First-principles data

Compound  Symmetry  System  lab value  Functional  Remark  Result
Ga₄Bi₃Sb  P4̄3m, cubic  -  -  DFT-HSE06  doubtful: it includes the strain energy of another functional's geometry  ΔE_mix vs. F4̄3m GaSb and F4̄3m GaBi 5.242 meV/atom
LiCaAs  P6̄m2, hexagonal  -  -  DFT (LDA)  -  C33 108.7 GPa; C44 18.50 GPa; polycrystalline Poisson's ratio ν (Hill average) 0.237; longitudinal wave velocity of the polycrystalline aggregate 5.229 km/s; transverse acoustic velocity vT in polycrystalline form 3.069 km/s; Debye temperature (elastic) 372.0 K
FrLiHgS2  I-4m2  +2.25% shear strain between [110] and [001]  -  DFT-PBEsol  doubtful  total (electronic + ionic) dielectric constant 13.8
cubic calcium zirconium oxide  Pm3̄m, cubic  -  volume 12.99 Å³/atom (diffraction)  DFT-HSE06  -  mean atomic volume 13.8 Å³/atom
MgPb4Se4S  Immm  -  -  DFT-PBEsol  doubtful  mean clamped-ion dielectric constant 17.25; static refractive index n(0) averaged over directions 4.153
BaRhCoP₂  I4̄m2, tetragonal  -  -  DFT-HSE06  -  density of electronic states g(E) within roughly 0.2 eV on either side of the Fermi level 0.390 states/eV per atom; G_Hill 65.11 GPa; aggregate Young's modulus Y (VRH) 160.6 GPa; C11 213.6 GPa; C12 73.26 GPa; C13 55.51 GPa
ZrNiAuAl  P3̄m1, trigonal  -  -  DFT-r2SCAN  -  density of electronic states g(E) within roughly 0.2 eV on either side of the Fermi level 0.461 states/eV per atom
KIF₂  P6₃/mmc, hexagonal  -3% biaxial strain parallel to (101̄0)  -  DFT-HSE06  without LO-TO splitting  highest Γ-point phonon frequency 486 cm⁻¹
1T-HfS2  P-3m1  at 4 GPa  HfS2 (1T, P-3m1) at ambient pressure: highest zone-centre phonon 337.4 cm⁻¹ (single crystal, 300 K, Raman scattering)  r²SCAN+D3(BJ)  without LO-TO splitting  highest Γ-point phonon frequency 361 cm⁻¹
La2Ir2Ni  Immm  -  -  DFT (LDA)  -  density of electronic states g(E) within roughly 0.2 eV on either side of the Fermi level 0.513 states/eV per atom
Mg₆Ga₃Si₂Ge  C2, monoclinic  -  -  DFT-PBEsol  -  formation energy from the elements -0.14 eV atom⁻¹
MgSc₂SiO₆  R3̄, rhombohedral  -  -  PET-OMat-S (machine-learned potential)  without LO-TO splitting  highest Γ-point phonon frequency 721 cm⁻¹
Mg₃Ta₂NbPt₆  Cmmm, orthorhombic  -  -  SevenNet-l3i5 (machine-learned potential)  -  transverse acoustic velocity vT in polycrystalline form 1.679 km/s; Debye temperature (elastic) 220.0 K
Hf2Zr2SeS4Te3  Pm  -  -  HSE06+D3(BJ)  -  density of electronic states g(E) within roughly 0.4 eV on either side of the Fermi level 0.115 states/eV per atom
MoNi₃  R3̄m, rhombohedral  -  -  DFT-HSE06  doubtful: the cell isn't fully relaxed  density of electronic states g(E) within roughly 0.2 eV on either side of the Fermi level 0.589 states/eV per atom; spin polarization near the Fermi level -25.19 %; largest on-site spin moment 0.942 Bohr magnetons
hexagonal chromium disilicide  -  -3.6% [0001] uniaxial strain, lateral dimensions fixed  unstrained CrSi2 (P6222): band gap 0.35 eV  DFT-HSE06  -  calculated band gap 1.20 eV
3R-TaS2  R3m  +2% biaxial strain in the (0001) plane, other dimensions held  -  r²SCAN+rVV10  -  density of electronic states g(E) within roughly 0.2 eV on either side of the Fermi level 0.805 states/eV per atom; mean magnitude of the group velocity on the Fermi surface 2.481 10⁵ m/s; strain energy per atom 12.92 meV/atom; ⟨σ∥⟩ (tension positive) 5.230 GPa
SnSi₃  Cmcm, orthorhombic  -0.75% biaxial strain parallel to (100)  -  AM05  -  mean atomic volume 23.0 Å³/atom
27R-SiC  R3m  -1.6% biaxial strain in the (0001) plane  unstrained SiC (cubic, F-43m): smallest direct gap 6.0 eV (300 K)  vdW-DF2  -  calculated min. direct gap 3.670 eV
VPd  P4/mmm, tetragonal  -  -  RPA@r²SCAN  -  formation energy from the elements -0.26 eV atom⁻¹
Cs2RbMg3H9  R-3m  -  -  DFT-r2SCAN  without LO-TO splitting  highest Γ-point phonon frequency 1256 cm⁻¹
SrIrGe₃  Fmm2, orthorhombic  -  -  TPSS  -  density of electronic states g(E) within roughly 0.4 eV on either side of the Fermi level 0.364 states/eV per atom
NOF  P212121  -  -  DD-r²SCANH  -  calculated band gap 6.69 eV
MgLa₂  Cmcm, orthorhombic  -0.5% biaxial strain parallel to (001)  -  SevenNet-l3i5 (machine-learned potential)  without LO-TO splitting  highest Γ-point phonon frequency 177 cm⁻¹
CsRbSn2F6  Amm2  -  -  GW (G0W0 from r²SCAN)  -  calculated band gap 4.47 eV
Hf₂TaNb₅S₁₂  P1, triclinic  -  -  DFT-r2SCAN  -  formation energy from the elements -1.33 eV atom⁻¹
gallium  Cmcm, orthorhombic  P = 12 GPa  -  DFT (LDA)  -  lowest optical phonon frequency at Γ (imaginary shown as negative) 46.62 cm⁻¹
SnPtGe  F4̄3m, cubic  -  -  DFT-r2SCAN  -  density of electronic states g(E) within roughly 0.2 eV on either side of the Fermi level 0.342 states/eV per atom; mean magnitude of the group velocity on the Fermi surface 8.812 10⁵ m/s; intraband plasma frequency ωp (isotropic average) 5.899 eV; ⟨ρλ⟩ (orientational average) 13.42 10⁻¹⁶ Ω m²
TiRu6Rh  Fm-3m  -  -  DFT-PBEsol  -  polycrystalline Poisson's ratio ν (Hill average) 0.278; longitudinal wave velocity of the polycrystalline aggregate 6.672 km/s; transverse acoustic velocity vT in polycrystalline form 3.698 km/s; Debye temperature (elastic) 514.4 K
TiMoGe₂Si₂  C2, monoclinic  -  -  DFT-PBEsol  -  formation energy from the elements -0.45 eV atom⁻¹
CoPd₃  Pm3̄m, cubic  -  CoPd3 (alloy, Fm-3m): saturation moment per atom 0.85 μB (magnetic induction)  HSEsol  -  net spin moment 0.84 μB per atom
Mg₂AlNbO₆  Fm3̄m, cubic  -  -  DFT-HSE06  -  calculated band gap 3.16 eV